Simulation summary

At the MACE-MPA-0 (machine-learned potential) level, tetragonal YTiO2S [P4/mmm] shows a volume of 14.6 Å³ per atom. At the MACE-MPA-0 (machine-learned potential) level, trigonal HfSiC2 [P3m1] shows a volume of 13.3 Å³ per atom. When unstrained LaNbO4 (monoclinic fergusonite, C2/c) is measured, the band gap is 4.35 eV (powder, UV-vis diffuse reflectance). At the optB88-vdW level, fergusonite lanthanum niobate (ε_biax = -1.5% in the (001) plane) shows a theoretical smallest direct gap of 3.641 eV. According to r²SCAN, BiAl3O6 [R3] has a volume of 10.0 Å³ per atom. According to Tersoff (force field), a sheet of BN (+2.25% biaxial strain in its plane) has a lowest optical phonon at the zone centre (negative if imaginary) of 893.9 cm⁻¹. At the SevenNet-l3i5 (machine-learned potential) level, orthorhombic ordered Zr0.25Ti0.75Si [Pmc21] (ordering with Pmc21 symmetry, 40% of pairs unlike) shows a volume of 15.7 Å³ per atom. According to GGA-PBEsol, orthorhombic Ni5Si3 [Cmmm] (remark: without LO-TO splitting) has a highest zone-center phonon frequency of 454 cm⁻¹. As measured, unstrained NaCl (halite, Fm-3m) has a static permittivity of 5.9 (100 Hz to 10 MHz). At the GGA-PBEsol level, rock-salt sodium chloride [Fm-3m] (-1.5% [111] uniaxial strain) shows a static dielectric constant of 5.8. According to rigid-ion Morse (force field), ZrSi2GeO8 [P-1] has a shear modulus (Hill average) of 138.1 GPa, a Young's modulus (Hill average) of 356.4 GPa, a Poisson's ratio (Hill average) of 0.291, a longitudinal speed of sound in a polycrystal of 9.684 km/s, a transverse speed of sound in a polycrystal of 5.259 km/s and an elastic Debye temperature of 820.6 K. As measured, LiCoO2 (R-3m) has a volume of 8.06 Å³/atom (diffraction). At the vdW-DF2 level, layered LCO shows a volume of 8.8 Å³ per atom. According to PET-OMat-S (machine-learned potential), hexagonal MoRu2Ni [P-6m2] has a lowest optical phonon at the zone centre (negative if imaginary) of 104.4 cm⁻¹. At the PET-OMat-S (machine-learned potential) level, lanthanum zirconate pyrochlore (-0.5% [111] uniaxial strain) shows an energy relative to the unstrained cell of 0.249 meV/atom and a uniaxial stress, positive in tension of -1.098 GPa.